We ran PET-OMat-S (machine-learned potential) on trigonal Ti2CuAl3 (space group P3m1) and found that its elastic constant C44 is 47.82 GPa, its Poisson's ratio (Hill average) is 0.299, its longitudinal speed of sound in a polycrystal is 6.113 km/s, its transverse speed of sound in a polycrystal is 3.275 km/s and its elastic Debye temperature is 433.0 K.
We ran r²SCAN on tetragonal Cu2GaBS4 (space group I-4) and found that its hole mass (harmonic mean over directions) is 0.915 m_e.
When KTaO3 (space group Pm-3m) (-0.75% biaxial strain in the (110) plane) is calculated with r²SCAN, the volume is 12.6 Å³/atom. Measurements on unstrained KTaO3 (Pm-3m) find a volume of 12.69 Å³/atom (298 K, diffraction).
We ran PET-OMat-S (machine-learned potential) on chalcopyrite CdSnAs2 (space group I-42d) and found that its lowest optical phonon at the zone centre (negative if imaginary) is 30.98 cm⁻¹.
We ran PBEsol on tetragonal SnGe2SiSe8 (space group P-4) and found that its long-wavelength refractive index (mean over directions) is 2.797.
When cubic antiperovskite Sr3SiO is calculated with LDA, the shear modulus (Hill average) is 43.74 GPa, the Young's modulus (Hill average) is 104.9 GPa, the elastic constant C11 is 123.4 GPa, the elastic constant C12 is 25.51 GPa, the elastic constant C44 is 40.57 GPa and the Poisson's ratio (Hill average) is 0.199.
When tetragonal LaNi2Si2 (space group I4/mmm) is calculated with LAK, the density of states within about 0.2 eV of the Fermi level is 0.738 states/eV per atom.
We ran r²SCAN on orthorhombic RuRhPtAl3 (space group Amm2) (+1.5% biaxial strain parallel to (001)) and found that its lowest optical phonon at the zone centre (negative if imaginary) is 108.5 cm⁻¹.
We ran r²SCAN on orthorhombic SrSnO3 (space group Imma) and found that its longest distance from Sr to its first shell of neighbours is 2.618 Å.
We ran LAK on L12 Fe3Ga (+2% biaxial strain parallel to (001)) and found that its magnetic moment is 1.98 μB/atom.
When cubic SnC2N4 (space group Pn-3m) is calculated with vdW-DF3-opt2 (remark: without LO-TO splitting), the highest zone-center phonon is 2385 cm-1.
We ran EAM (force field) on hexagonal AgCu2Pt (space group P-6m2) and found that its bulk modulus is 107 GPa.
When orthorhombic La3Al2 (space group Immm) is calculated with PBEsol, the bulk modulus is 50 GPa.
When wurtzite CdTe (space group P6_3mc) (+2% biaxial strain parallel to (11-20)) is calculated with PBEsol, the volume is 34.9 Å³/atom. In the lab, unstrained CdTe (F-43m) shows a volume of 34.01 Å³/atom (diffraction).
When alpha-AgGaO2 is calculated with HSE06, the onset of strong absorption (10 per μm) is 4.483 eV, the reflectance at 589 nm is 16.18 %, the refractive index at 589 nm is 2.346, the extinction coefficient at 589 nm is 0.000, the refractive index at 193 nm is 2.105 and the extinction coefficient at 193 nm is 2.022.
When hexagonal Sc3Ru2In3 (space group P-62m) is calculated with PBEsol, the formation energy is -0.43 eV/atom.